Calculated properties

Calculations on L10 NiCu (P4/mmm) with rSCAN yield a Fermi-surface average of vF of 3.296 10⁵ m/s.
Calculations on HfWTi2O8 (Cm) (uniaxially strained by +4.5% along [010], zero transverse strain) with MACE-MPA-0 (machine-learned potential) yield a total energy per atom referenced to zero strain of 18.17 meV per atom and a uniaxial tensile stress (negative in compression) of 9.033 GPa.
With DFT-PBEsol, we obtain for MoVSn2S8 (C2/m) a ⟨dNN⟩ (Mo site, 6-fold coordination) of 2.395 Å.
With MACE-MPA-0 (machine-learned potential), we obtain for half-Heusler TaFeSb a lowest ω_opt(Γ) (< 0 if imaginary) of 113.4 1/cm.
With HSEsol, we obtain for cuprite red copper oxide (uniaxially strained by +1.5% along [001]) a theoretical Eg of 1.88 eV. Experimentally, unstrained Cu2O (cubic, Pn-3m) has a band gap of 2.17 eV (298 K).
Calculations on PtCu5Al2 (R-3m) with PET-OMat-S (machine-learned potential) yield a formation energy from the elements of -0.27 eV atom⁻¹.
With RPBE, we obtain for SnZrTi2O8 (Pmm2) a mh* (harmonic average over directions) of 1.182 m_0.
Calculations on rutile cobaltous fluoride with mBJ yield a highest spin magnetic moment among all atomic sites of 2.847 μ_B. Experiment gives CoF2 (P42/mnm) an ordered moment of 2.57 μB (for Co, at a low temperature).
Calculations on Ba2LaTaO6 (R-3) (biaxially strained by +4.5% in the (0001) plane) with PW91 (remark: doubtful) yield a mh* (harmonic average over directions) of 2.705 m_0.
Calculations on WPO5 (Pnma) (uniaxially strained by +2% along [010]) with DFT-PBEsol yield a cell parameter a of 11.19 Å, a unit-cell parameter b of 5.430 Å, a length of lattice vector c of 6.575 Å, a calculated density of 4.903 g/cm³, a mean nearest-neighbor separation of 1.627 Å and a smallest first-neighbour distance of oxygen of 1.526 Å. Measurements on WPO5 (Pnma) find a = 11.188, b = 5.228, c = 6.558 Å (single crystal, single-crystal X-ray diffraction at room temperature, on the paper's own axes).
Calculations on L10 PtZn (biaxially strained by -0.5% in the (001) plane) with DFT-PBE yield a lowest ω_opt(Γ) (< 0 if imaginary) of 148.1 1/cm.
With B3LYP, we obtain for YNbO4 (yttrium orthoniobate) (P-4m2) a theoretical Eg of 3.48 eV. Experimentally, YNbO4 (monoclinic fergusonite, C2/c) has a band gap of 4.56 eV (powder, 300 K, diffuse reflectance).
With DFT-PBEsol, we obtain for wurtzite gallium monoarsenide (P63mc) a lowest ω_opt(Γ) (< 0 if imaginary) of 56.76 1/cm.
Calculations on InGa3S4 (P3m1) (at the lattice parameters of InGa3Se4) with DFT (LDA) yield a mh* (harmonic average over directions) of 0.490 m_0.
Calculations on SnFeGe (Ima2) (spins ferromagnetic) with DFT (LDA) yield a volume of 15.6 A^3/atom.
With DFT-PBE, we obtain for B3AlN2P2 (P3m1) a theoretical Eg of 0.96 eV.
With DFT-PBE, we obtain for TaNb2C3 (Immm) (biaxially strained by -3.6% in the (100) plane) a largest Nb–ligand distance in the first coordination shell of 2.237 Å and an ε⊥ (normal to the (100) plane) of 2.452 %.
Calculations on In2GaAlSb4 (P-4m2) with DFT-PBEsol yield a lowest ω_opt(Γ) (< 0 if imaginary) of 38.20 1/cm.
Calculations on Li2CdMn3O8 (R-3m) with HSE03 yield a net magnetic moment μ of 0.64 μB per atom.
Calculations on HfZr (Cm) with DFT-PBE yield a DOS near EF (about ±0.2 eV) of 0.885 states/eV per atom.
Calculations on GeBiInTe4 (I-4m2) (at 8 GPa) with DFT-PBE yield a cell parameter a of 5.887 Å, a length of lattice vector c of 11.43 Å, a calculated density of 7.602 g/cm³, a mean nearest-neighbor separation of 2.857 Å, a smallest first-neighbour distance of indium of 2.946 Å and a largest In–ligand distance in the first coordination shell of 2.969 Å.
Calculations on SnSiO4 (P21) with DFT-PBE yield a volume of 16.6 A^3/atom.
With SevenNet-0 (machine-learned potential), we obtain for Co3Cu4Al (P3m1) an incompressibility of 155 GPa.
Calculations on beta-dilithium sulfate (uniaxially strained by -3% along [010]) with DFT-PBE yield a cell parameter a of 8.627 Å, a unit-cell parameter b of 4.858 Å, a length of lattice vector c of 8.440 Å, a calculated density of 2.171 g/cm³, a mean nearest-neighbor separation of 1.619 Å and a smallest first-neighbour distance of oxygen of 1.488 Å. In the lab, Li2SO4 (P21/c) shows a = 8.474 Å (diffraction, on the paper's own axes). In the lab, unstrained Li2SO4 (P21/c) shows a density of 2.21 g/cm³ (288 K).
Calculations on 24R-carborundum (R3m) (biaxially strained by +2% in the (0001) plane) with mBJ yield a mh* (harmonic average over directions) of 0.525 m_0. Measurements on unstrained SiC (6H, P63mc) find a hole mass of 1 m_e (single overall value).
Calculations on HfSnSi2O8 (I-4m2) with DFT-PBE yield an average electron effective mass of 0.41 m_0.
With DFT-PBE, we obtain for cubic HfO2 (Fm-3m) (at 12 GPa) (remark: without LO-TO splitting) an ω_max(Γ) of 611 1/cm. As measured, HfO2 (P21/c) at ambient pressure has a highest zone-centre phonon of 773 cm⁻¹ (Raman scattering).
Calculations on Cd3In (R-3m) with LAK yield a DOS near EF (about ±0.2 eV) of 0.359 states/eV per atom and a Fermi-surface average of vF of 9.728 10⁵ m/s.
Calculations on InGaPAs (P3m1) with PBEsol+D3(BJ) (remark: doubtful: the gap is so narrow that the bands may be crossed or inverted) yield a theoretical Eg of 0.03 eV.
With PET-OMat-S (machine-learned potential), we obtain for FeRh2Pd (P4mm) a Voigt–Reuss–Hill shear modulus of 86.33 GPa, a Young's modulus (Voigt–Reuss–Hill average) of 221.5 GPa, an elastic stiffness constant C11 of 315.5 GPa, an elastic stiffness constant C12 of 65.40 GPa, an elastic stiffness constant C13 of 131.3 GPa and an elastic stiffness constant C33 of 243.8 GPa.
Calculations on Mg2Zn5O7 (R3m) (+0.5% biaxial strain in the (10-10) plane) with MACE-MPA-0+D3(BJ) (machine-learned potential) yield a volume of 12.1 A^3/atom.
Calculations on CaO (burnt lime) (biaxially strained by +3% in the (001) plane) with PBEsol+D4 yield a lowest ω_opt(Γ) (< 0 if imaginary) of 205.8 1/cm and a relative permittivity εr (electronic contribution, averaged over directions) of 3.840. As measured, unstrained CaO (Fm-3m) has an electronic permittivity of 3.28 (square of refractive index, labelled sodium D line).